Simulation summary

Formula	Symmetry	Method	Result	measured
Cs2MgPu2Se6	C2/m, #12	r2SCAN+rVV10	m(Pu) 4.18 μ_B	-
SrLaMnO4	Cmcm, #63	r2SCAN+U	m(Mn) 3.37 μ_B	SrLaMnO4 (alloy, I4/mmm): ordered moment 3.3 μB (for Mn, powder neutron diffraction)
YRu2Ga2	I4/mmm, #139	r2SCAN	m(Y) -0.04 μ_B	-
CoMn2Te4	Fd-3m, #227	r2SCAN	m(Co) -2.11 μ_B; m(Mn) 4.01 μ_B; m(Te) -0.12 μ_B	-
FePd4Cu3	C2/m, #12	r2SCAN	m(Fe) 3.38 μ_B	-
UAsSe	P4/nmm	r2SCAN	m(U) 2.42 μ_B; m(As) -0.04 μ_B; m(Se) -0.05 μ_B	ordered moment 1.36 μB (for U, neutron diffraction)
CuH8C10O4F6	P-1, #2	r2SCAN+rVV10	m(Cu) 0.65 μ_B	-
Sr4AuIn	Pnma, #62	r2SCAN	m(In) 0.07 μ_B	-
TiTa6C3S6	C2/m, #12	r2SCAN	m(Ti) 1.01 μ_B	-
RhPt4	I4/m	r2SCAN	m(Rh) 1.01 μ_B; m(Pt) 0.37 μ_B	-
ScCo4In	F-43m	r2SCAN	m(Sc) -0.34 μ_B; m(Co) 1.86 μ_B	-
CrAl3	Pm-3m, #221	r2SCAN	m(Cr) 2.91 μ_B; m(Al) -0.06 μ_B	-
RbSrMnO4	P212121, #19	r2SCAN+U	m(Mn) 1.54 μ_B	-
V3CrPt12	P4/mmm	r2SCAN	m(Cr) 3.29 μ_B	-
SrScMg2	P4/mmm, #123	r2SCAN	m(Sc) 0.18 μ_B	-
VMnCo4Si2	R-3m	r2SCAN	m(V) 0.36 μ_B; m(Mn) 3.27 μ_B	-
Hf2NbFe8Al	R3m, #160	r2SCAN	m(Nb) -0.84 μ_B; m(Al) -0.12 μ_B	-
Hf6VRh5	Pmmn, #59	r2SCAN	m(V) 2.13 μ_B	-
Rb2CdPuS4	P2/m, #10	r2SCAN+rVV10	m(Pu) 4.05 μ_B	-
Cu3RuO6	R-3, #148	r2SCAN	m(Cu) -0.29 μ_B	-
Ti2CuZn5	I4/mmm	r2SCAN	m(Ti) 0.79 μ_B	-
V2Se3S	Pm	r2SCAN+rVV10	m(S) -0.09 μ_B	-
In3PaBr7	Cm, #8	r2SCAN+rVV10	m(Pa) 0.96 μ_B	-
InTa4Se8	F-43m, #216	r2SCAN	m(Ta) 0.09 μ_B	-
NbCoAs	Pnma, #62	r2SCAN	m(Nb) 0.04 μ_B; m(Co) 0.84 μ_B	-
ScZr4In	Cmmm, #65	r2SCAN	m(Sc) 0.22 μ_B	-
CsRb2NpBr6	P21/c	r2SCAN+U	m(Np) 3.78 μ_B	-
Ra2AmB6O12	R-3, #148	r2SCAN	m(Am) 6.27 μ_B	-
VNiRuGa	F-43m, #216	r2SCAN	m(V) 1.00 μ_B; m(Ni) 0.85 μ_B; m(Ru) 0.10 μ_B	-
BaPuV2O8	C2/m, #12	r2SCAN	m(Pu) 3.49 μ_B	-
Ca5Ga2Sb	I4/mcm	r2SCAN	m(Ga) 0.08 μ_B; m(Sb) 0.05 μ_B	-
pyrochlore Lu2Rh2O7	-	r2SCAN	m(Rh) 0.55 μ_B	-